Computed values

ZnHfPtPd (F-43m) / PBEsol / bulk modulus: 184 GPa
TlFeB2O6 (#148), on the lattice of InFeB2O6 / HSE06 / largest spin moment on one atom: 4.216 μB
KLu2NbO6 (#12) / r2SCAN / lowest optical phonon at the zone centre (negative if imaginary): 54.57 cm⁻¹ / mean electronic relative permittivity: 3.924 / long-wavelength refractive index (mean over directions): 1.981
V2Al (#63), +3% biaxial strain in the (010) plane, other dimensions held / PBEsol / density of states within about 0.2 eV of the Fermi level: 0.976 states/eV per atom / energy relative to the unstrained cell: 26.22 meV/atom / mean in-plane stress, positive in tension: 9.545 GPa
ScGa (#11) / r2SCAN+D3(BJ)-ATM / volume: 20 Å³ per atom [measured: ScGa (Cmcm): volume = 19.98 Å³/atom (diffraction)]
Ca2SnSe2S2 (#55) / HISS / calculated band gap: 1.6 eV
K5Li3O4 (#215) / LDA / volume: 16 Å³ per atom
W3Fe (#65) / PBEsol / lowest optical phonon at the zone centre (negative if imaginary): 82.64 cm⁻¹
CaRhCoP2 (I-4m2) / PBEsol / lowest optical phonon at the zone centre (negative if imaginary): 139.2 cm⁻¹
CoAu5 (#65) / PET-OMat-S (machine-learned potential) (remark: not the ground state; doubtful: it relaxed to a cell whose proportions differ from the given one's by over 8%) / energy of formation: 0.1 eV per atom
ZrRuAl2 (#63) / HSE06 / density of states within about 0.2 eV of the Fermi level: 0.604 states/eV per atom
Sn3GeO8 (#115) / r2SCAN / lattice constant a: 3.932 Å / lattice constant c: 9.947 Å / density: 6.011 g/cm³ / mean distance to the nearest neighbour: 1.980 Å / shortest distance from O to its first shell of neighbours: 1.850 Å / longest distance from O to its first shell of neighbours: 2.099 Å
TiRhAg2Al8 (#89) / PET-OMat-S (machine-learned potential) / energy of formation: -0.1 eV per atom
TiRhSb (#216), on the lattice of TiRhBi / vdW-DF / calculated smallest direct gap: 1.368 eV
In3GaAl2As6 (#115) / PET-OMAD-S+D3(BJ) (machine-learned potential) (remark: without LO-TO splitting) / top optical phonon: 367 cm⁻¹
Ga4NAs2Sb (#82) / HSE06 / calculated smallest direct gap: 0.404 eV
tetragonal Mn3Ga, -2% uniaxial strain along [001] / r2SCAN / lowest optical phonon at the zone centre (negative if imaginary): 185.8 cm⁻¹
Ti4GeSi7 (#99), on the lattice of W4GeSi7 / r2SCAN+SOC / density of states within about 0.4 eV of the Fermi level: 0.789 states/eV per atom
Sn2Ge2Se3Te (#6), +1.5% uniaxial strain along [010] / DD-RSH-CAM / calculated band gap: 0.9 eV
Ni6BiSb (#65) / PBEsol / energy of formation: 0.0 eV per atom
ScGa2AlN4 (#65), +1% biaxial strain in the (010) plane / PET-MAD-S 1.6 (machine-learned potential) (remark: without LO-TO splitting) / top optical phonon: 715 cm⁻¹
Ti3W2Al (#123) / PBEsol / volume: 16 Å³ per atom
SrSn2Sb2 (#12) / PBEsol / calculated band gap: 0.0 eV
LaScSe3 (Pnma) / PBEsol / transverse speed of sound in a polycrystal: 2.360 km/s / elastic Debye temperature: 268.8 K
SrAgSi (#194), on the lattice of SrCuSi / HISS (remark: without LO-TO splitting) / top optical phonon: 372 cm⁻¹
BaAuIn2Si (#107) / r2SCAN / lattice constant a: 4.661 Å / lattice constant c: 11.62 Å / density: 7.789 g/cm³ / mean distance to the nearest neighbour: 2.818 Å
Sc2C (#164) / HSE06 / calculated band gap: 0.0 eV
Ba3SrNb2O9 (P-3m1) / SevenNet-0 (machine-learned potential) / energy of formation: -2.9 eV per atom
Rb2MgI4 (#139) / r2SCAN+D3(BJ)-ATM / volume: 43 Å³ per atom
hexagonal BN / GFN1-xTB (tight binding) / volume: 9 Å³ per atom [measured: volume = 9.04 Å³/atom (diffraction)]
Pb4Se2STe (Pm) / PBEsol / energy of formation: -0.4 eV per atom
MgAu2SnTe4 (I-4) / rev-vdW-DF2 / volume: 33 Å³ per atom